Calculated properties

Rb₃AuC₄N₄ [R3c], constrained to the K₃AuC₄N₄ lattice; PBEsol (remark: without LO-TO splitting); highest phonon wavenumber at q = 0 (without LO–TO splitting): 2105 cm⁻¹
magnesium orthogermanate [Fddd]; PET-OMat-S (machine-learned potential); polycrystalline shear modulus in the Voigt-Reuss-Hill approximation: 52.72 GPa; modulus of elasticity (Hill average): 135.7 GPa; VRH Poisson's ratio: 0.287; isotropic aggregate V_P: 6.794 km s⁻¹; v_t (polycrystal): 3.716 km s⁻¹; Debye temperature derived from elastic moduli: 546.4 K [experimental value: Mg2GeO4 (Pnma): longitudinal speed of sound = 7.4 km/s (polycrystal, 98.3% dense, 293 K, ultrasonic), transverse speed of sound = 4.22 km/s (polycrystal, 98.3% dense, 293 K, ultrasonic); Mg2GeO4 (spinel, Fd-3m): shear modulus = 110 GPa (single crystal, 298 K)]
Sn₂Cu [C2/c]; r2SCAN; volume: 22.0 Å³ per atom
pyrite-type zinc dioxide, biaxially strained by -0.5% in the (110) plane; DD-r2SCANH (remark: doubtful: the k-points may have missed a band edge, or a crossing of bands); calculated band gap E_g: 5.79 eV [experimental value: ZnO2 (Pa-3): band gap = 4.6 eV (nanostructure, optical absorption)]
BaZrS3 [R-3c]; MACE-MPA-0 (machine-learned potential); volume: 25.5 Å³ per atom
tetrabromostannane [P-43m]; rev-vdW-DF2 (remark: without LO-TO splitting); highest phonon wavenumber at q = 0 (without LO–TO splitting): 249 cm⁻¹
InAl₄N₄Sb [R3m]; PET-OMat-S (machine-learned potential); elastic tensor component C11: 199.0 GPa; elastic tensor component C12: 94.53 GPa; elastic tensor component C13: 30.36 GPa; elastic tensor component C33: 47.92 GPa; elastic tensor component C44: -99.05 GPa
Ca₄ZnO₅ [I4]; PBEsol+U; ⟨ε_∞⟩: 4.072; zero-frequency electronic refractive index (directional average): 2.018; extraordinary minus ordinary refractive index: -0.015
Sc2TeS [R3m]; PET-OMat-S (machine-learned potential); volume: 21.3 Å³ per atom
D019 WCo3 [P63/mmc], -3% uniaxial strain along [0001], other dimensions held; r2SCAN+rVV10; magnetic moment per atom: 0.27 μB per atom
AgSn₂Te₃ [Immm], uniaxial [010] strain of +3%, laterally clamped; PBEsol (remark: without LO-TO splitting); highest phonon wavenumber at q = 0 (without LO–TO splitting): 120 cm⁻¹
PbHg₂MgTe₃S [P1]; PBEsol; incompressibility: 21 GPa
BAl₃N₂P₂ [P3m1]; HSE06; min. optical phonon freq. at Γ (imag. as negative): -393.2 cm⁻¹
Rb2AuI [R-3m]; HSE06; calculated band gap E_g: 3.46 eV
YLuTa₂O₈ [C2]; PBEsol; orientationally averaged effective hole mass (harmonic average): 1.817 m0; polycrystalline shear modulus in the Voigt-Reuss-Hill approximation: 77.43 GPa; modulus of elasticity (Hill average): 201.3 GPa; maximum zone-centre phonon frequency ω_max of the modelled cell: 806.6 cm⁻¹; energy relative to the composition-weighted average of YTaO₄ and LuTaO₄ in their C2/c forms: 0.921 meV atom⁻¹; VRH Poisson's ratio: 0.300
ScInSb₂Se₆ [Pm]; HSE06+D3(BJ); calculated band gap E_g: 0.30 eV
ZrAuAl2 [P4/mmm]; LDA; formation energy: -0.64 eV atom⁻¹
GaAl4P5 [I-4m2]; r2SCAN (remark: without LO-TO splitting); highest phonon wavenumber at q = 0 (without LO–TO splitting): 486 cm⁻¹
K₃MgCoBiO₆ [C2]; r2SCAN (remark: without LO-TO splitting); highest phonon wavenumber at q = 0 (without LO–TO splitting): 525 cm⁻¹
InAl₃Se₄ [P6₃mc], pressurized to 4.5 GPa; r2SCAN+D3(BJ) (remark: without LO-TO splitting); highest phonon wavenumber at q = 0 (without LO–TO splitting): 486 cm⁻¹
YP₂ [P6/mmm]; HSE06 (remark: without LO-TO splitting); highest phonon wavenumber at q = 0 (without LO–TO splitting): 208 cm⁻¹
HfSSe [P3m1], pressurized to 8 GPa; rVV10 (remark: without LO-TO splitting); highest phonon wavenumber at q = 0 (without LO–TO splitting): 344 cm⁻¹
Ta₃Pd₂ [I4/mmm]; SevenNet-0 (machine-learned potential); elastic tensor component C44: 41.78 GPa; VRH Poisson's ratio: 0.446
NaLiAu₂F₈ [C2/m], biaxially strained by +3.6% in the (001) plane, cell otherwise fixed; HSE06; calculated band gap E_g: 4.57 eV